DFT results

| compound | space group | case | functional | remark | volume [Å³/atom] | experiment |
|---|---|---|---|---|---|---|
| C10H18Br2N4S2Sn | No. 2 | uniaxial [010] strain of +2.4% | PET-MAD-S 1.6+D3(BJ) (machine-learned potential) | doubtful: the cells may differ in a second way, such as a distortion that only some of them made, so their differences needn't come from the stated change | 11.4 | unstrained C10H18Br2N4S2Sn (P-1): volume 11.75 Å³/atom (293 K, diffraction) |